formula & symmetry & system & method & result & expt. \\
\hline
HfSiO$_4$ (hafnium silicate) & #26 & - & GGA-PBE & enthalpy of formation -3.08 eV per atom & HfSiO4 (hafnon (zircon structure), I41/amd): formation enthalpy = -2050.6 kJ/mol (298 K, drop solution calorimetry) \\
Ba2OTe & P3m1 & at 4.5 GPa & PBEsol+D3 & cell volume per atom 32.5 Å^3/atom & Ba2OTe (P4/nmm) at ambient pressure: volume = 31.49 Å³/atom (200 K, diffraction) \\
Ti$_2$Ru$_4$PtAl$_3$ & #160 & - & PET-OMat-S (machine-learned potential) & B$_0$ 204 GPa & - \\
Mn$_5$Si$_3$ & #193 & under uniaxial strain of +1% in the [11$\bar{2}$0] direction & LDA & cell volume per atom 10.6 Å^3/atom & unstrained Mn5Si3 (P63/mcm): volume = 12.44 Å³/atom (diffraction) \\